Computed values

ZnSnSb2 [I-42d], +2.4% biaxial strain in the (001) plane
functional: SevenNet-0 (machine-learned potential)
mean atomic volume: 33.1 Å³/atom

Sr2TiNbO6 [No. 225], +1% uniaxial strain along [110]
functional: PET-MAD-S 1.6 (machine-learned potential)
mean atomic volume: 12.6 Å³/atom

CoNi5O6 [No. 164]
functional: DFT-PBEsol
mean atomic volume: 8.8 Å³/atom

Cs2SiP2 [Ibam], -1% uniaxial strain along [010]
functional: PET-OMat-S (machine-learned potential)
mean atomic volume: 34.3 Å³/atom
expt.: unstrained Cs2SiP2 (Ibam): volume 32.66 Å³/atom (diffraction)

CoAl [No. 166], spins alternating (10-11) planes
functional: DFT-PBE
mean atomic volume: 12.2 Å³/atom

Hg2Sn2STe3 [No. 47]
functional: DFT-PBEsol
mean atomic volume: 27.1 Å³/atom

CuAu-ordered Ga2AsSb [No. 115]
functional: DFT-r2SCAN
mean atomic volume: 25.7 Å³/atom

4H-GeC
functional: DFT (LDA)
mean atomic volume: 11.4 Å³/atom

YAl4N5 [No. 166], -1% biaxial strain in the (10-10) plane
functional: DFT-PBE
mean atomic volume: 9.5 Å³/atom

diamond-cubic Ge [Fd-3m]
functional: LAK
mean atomic volume: 24.3 Å³/atom
expt.: volume 22.63 Å³/atom (diffraction)

InAlPSb [No. 160], +1% biaxial strain in the (0001) plane
functional: DFT-PBEsol
mean atomic volume: 27.6 Å³/atom

GdScTe2 [No. 166]
functional: SevenNet-0 (machine-learned potential)
mean atomic volume: 27.9 Å³/atom

In6MoO12 [No. 148]
functional: DFT-PBEsol
mean atomic volume: 12.3 Å³/atom

TaNb2Si6 [No. 21]
functional: PET-OMat-S (machine-learned potential)
mean atomic volume: 14.8 Å³/atom

Ta2CSi [No. 25]
functional: PET-MAD-S 1.6 (machine-learned potential)
mean atomic volume: 14.2 Å³/atom

InGaAs2 [R-3m]
functional: CHGNet 0.3.0 (machine-learned potential)
mean atomic volume: 22.1 Å³/atom